Calculated properties

Calculations on KMoN2 in I-42d, #122 with r2SCAN yield a volume of 18 Å³ per atom.
Calculations on Mg2In2Se5 in P-3m1, #164 with HSE06+D3 yield a volume of 24 Å³ per atom.
Calculations on LiSnCl3 in R3c with r²SCAN+rVV10 yield a volume of 24 Å³ per atom.
Calculations on ScAl16Sb15O48 in R3, #146 with optB86b-vdW yield a volume of 14 Å³ per atom.
With r2SCAN, we obtain for FeCo4Ga5 in P4/mmm, #123 a volume of 12 Å³ per atom.
Calculations on Y7ScO12 in C2/c, #15 with r2SCAN yield a volume of 15 Å³ per atom.
Calculations on ordered CuIn0.5Al0.5Te2 in I-4, #82 with HSE06 yield a volume of 29 Å³ per atom.
Calculations on TaTeS in P2/m, #10 with r2SCAN yield a volume of 25 Å³ per atom.
Calculations on Gd15Bi16ScO48 in R3, #146 with r2SCAN yield a volume of 16 Å³ per atom.
With r2SCAN, we obtain for YPd6Hg5 in Cmmm, #65 a volume of 18 Å³ per atom.
With HSE06+D3, we obtain for ordered Bi2Se0.75S2.25 in P-1, #2 a volume of 24 Å³ per atom.
With r2SCAN, we obtain for RhCuGa2 in Cmme, #67 a volume of 13 Å³ per atom.
With r2SCAN, we obtain for Mg2CdTe3 in Cmc21 a volume of 34 Å³ per atom.
With r²SCAN+rVV10, we obtain for Zn3N2 in Ia-3, #206 a volume of 11 Å³ per atom.
With BEEF-vdW, we obtain for cubic SrFeO3 in Pm-3m a volume of 12 Å³ per atom.
In the lab, HfNiSn (F-43m) shows a volume of 18.77 Å³/atom (diffraction). With r2SCAN, we obtain for half-Heusler HfNiSn in F-43m, #216 a volume of 19 Å³ per atom.
With r2SCAN, we obtain for Zr2V2FeCo in P21/m, #11 a volume of 15 Å³ per atom.
Calculations on Y6B in R-3, #148 (spin-unpolarized) with r2SCAN yield a volume of 31 Å³ per atom.
With HSE06, we obtain for Er2Sn2O7 pyrochlore a volume of 12 Å³ per atom.
With r2SCAN, we obtain for LaNi2In in Pmma, #51 a volume of 19 Å³ per atom.
With r²SCANh, we obtain for AuBi2 in Pa-3 a volume of 28 Å³ per atom.
Calculations on LiCuZrTe3 in Pnma, #62 with r2SCAN yield a volume of 27 Å³ per atom.
With r2SCAN, we obtain for Ir3Si4 in Pnma, #62 a volume of 15 Å³ per atom.
With r²SCAN+rVV10, we obtain for HfZr2Rh3 in Immm, #71 a volume of 18 Å³ per atom.